Simulation summary

| crystal | symmetry | case | functional | remark | result | measured |
|---|---|---|---|---|---|---|
| Au$_{4}$CeGaZn | P4$_{2}$/mmc, #131 | - | OFR2 | - | electronic DOS in a window of about ±0.4 eV centered on the Fermi energy 0.972 states/eV per atom; spin polarization near E$_{F}$ 54.24 %; highest spin moment of any atom 0.754 Bohr magnetons | - |
| Mg$_{2}$Pb$_{3}$S$_{3}$Se$_{2}$ | Imm2, #44 | at 6 GPa | r²SCAN | - | volume 22.4 Å³ per atom | - |
| ordered Zn$_{2}$PCl$_{0.5}$I$_{0.5}$ | R$\bar{3}$m, #166 | - | vdW-DF3-opt2 | doubtful: it includes the strain energy of another functional's geometry | E$_{f}$ -0.30 eV atom⁻¹ | - |
| CrF$_{6}$Pb | Fm$\bar{3}$m, #225 | - | SCAN+rVV10 | - | magnetic moment per atom 0.25 μ_B/atom | - |
| Hf3Fe4Al | R-3m | - | GGA-PBEsol | - | E$_{f}$ -0.40 eV atom⁻¹ | - |
| BaSrAgBi | F-43m | +1% biaxial strain in the (111) plane | r2SCAN0 | - | volume 35.3 Å³ per atom | - |
| C$_{2}$ClNO | P$\bar{1}$, #2 | at 0.5 GPa | GLLB-SC | doubtful | directional harmonic mean hole mass ⟨1/m$_{h}$*⟩⁻¹ 5.521 m_0 | - |
| SrRuFeP2 | I-4m2 | - | WC | - | electronic DOS in a window of about ±0.2 eV centered on the Fermi energy 0.441 states/eV per atom | - |
| Co$_{2}$FeNi$_{2}$Pt$_{5}$ | P2/m, #10 | - | PBEsol+SOC | - | magnetic moment per atom 0.95 μ_B/atom | - |
| BiRh$_{6}$Sn$_{3}$Sr | P$\bar{6}$m2, #187 | - | r²SCAN | - | ρ 10.11 g cm⁻³; avg. NN distance r$_{NN}$ 2.716 angstrom; unit cell dimension a 7.650 angstrom; cell length c 4.117 angstrom; average nearest-neighbor distance at the 9-coordinate Bi site 2.699 angstrom | - |
| MnN$_{2}$Se$_{2}$ | P$\bar{3}$m1, #164 | +3% biaxial strain in the (0001) plane | HSE | - | magnetic moment per atom 0.60 μ_B/atom | - |
| ordered MgIn$_{0.75}$Ga$_{0.25}$ | P4/mmm, #123 | - | MS1 | - | volume 21.7 Å³ per atom | - |
| C$_{30}$H$_{12}$O$_{4}$ | P$\bar{1}$, #2 | - | optB86b-vdW | - | theoretical minimum direct band gap 1.631 eV | C30H12O4 (P-1): optical gap = 2.2 eV (film, UV-vis absorption onset) |
| La$_{4}$PSeTe$_{2}$ | P2/m, #10 | - | MACE-MPA-0 (machine-learned potential) | without LO-TO splitting | top zone-centre optical mode 231 cm⁻¹ | - |
| ErGa$_{4}$Ti$_{2}$ | I4/mmm, #139 | - | GGA-PBEsol | - | volume 17.1 Å³ per atom | volume = 17.57 Å³/atom (diffraction) |
| MoS$_{2}$Se$_{2}$Te$_{2}$W$_{2}$ | P3m1, #156 | -1.5% biaxial strain in the (0001) plane | SevenNet-0+D3(BJ) (machine-learned potential) | - | volume 20.4 Å³ per atom | - |
| ordered CuIn$_{0.5}$Al$_{0.5}$O$_{2}$ | P2/m, #10 | -1% biaxial strain in the (100) plane | r²SCAN | - | theoretical minimum direct band gap 1.564 eV | - |
| Hf6AlGaP | P-6 | - | MS0 | - | electronic DOS in a window of about ±0.2 eV centered on the Fermi energy 0.619 states/eV per atom | - |
| Ga$_{3}$TiZr$_{2}$ | P4/mmm, #123 | - | HSE | - | theoretical band gap E$_{g}$ 0.00 eV | - |
| FeNi$_{5}$Pd | Imm2, #44 | - | EAM (force field) | - | isotropic shear modulus μ (Hill approximation) 61.96 GPa; Young's modulus E in the Hill approximation 164.3 GPa; Poisson's ratio (Voigt–Reuss–Hill average) 0.326; isotropic aggregate V$_{P}$ 5.088 km/s; polycrystalline shear wave velocity 2.586 km/s; Debye temperature from elastic wave velocities 380.4 K | - |
| Si3O4 | Pbam | - | MS-PBEl | - | volume 10.2 Å³ per atom | - |
| Ag$_{3}$Co$_{5}$ | Pmm2, #25 | - | GGA-PBEsol | - | volume 12.9 Å³ per atom | - |
| CaGaIrSn | Cmc2$_{1}$, #36 | at 1.5 GPa | HSE12s+SOC | - | theoretical band gap E$_{g}$ 0.00 eV | - |
| Fe5Pb | P-3m1 | - | GGA-PBEsol | - | magnetic moment per atom 1.94 μ_B/atom | - |